{"compound": "SnSi3O8", "space_group": "C2/m", "system": "+3% shear strain between [100] and [010]", "method": "HSE06@PBE", "calculated smallest direct gap [eV]": 5.003}
{"compound": "Ni3In2Bi2", "space_group": "C2/m", "system": "(100)-plane biaxial strain: +4.5%", "method": "optB88-vdW", "volume [Å³/atom]": 22}
{"compound": "EuCo4Sn6", "space_group": "I-42m", "method": "PBE+U", "net moment [μB/atom]": 0.0}
{"compound": "ordered Hf0.5Zr0.5Se2", "space_group": "R-3m", "method": "r²SCAN+rVV10", "calculated band gap [eV]": 0.0}
{"compound": "NaCuO", "space_group": "I4/mmm", "method": "GLLB-SC", "calculated band gap [eV]": 3.3}
{"compound": "YTaO4", "space_group": "Pbcn", "method": "PBE", "density [g/cm³]": 7.085, "mean distance to the nearest neighbour [Å]": 2.000, "lattice constant a [Å]": 4.628, "lattice constant b [Å]": 12.96, "lattice constant c [Å]": 5.218, "mean distance from the Y site to its 6 nearest neighbours [Å]": 2.265, "expt.": "YTaO4 (phase not stated): density = 7.5 g/cm³ (Nb-activated phosphor)"}
{"compound": "CSiO4", "space_group": "F-43m", "method": "r²SCAN", "mean electron mass [m_e]": 0.66}
{"compound": "half-Heusler ScAuSn", "system": "+1.5% [001] uniaxial strain", "method": "CHGNet 0.3.0+D3(BJ) (machine-learned potential)", "volume [Å³/atom]": 22, "expt.": "unstrained ScAuSn (F-43m): volume = 22.04 Å³/atom (diffraction)"}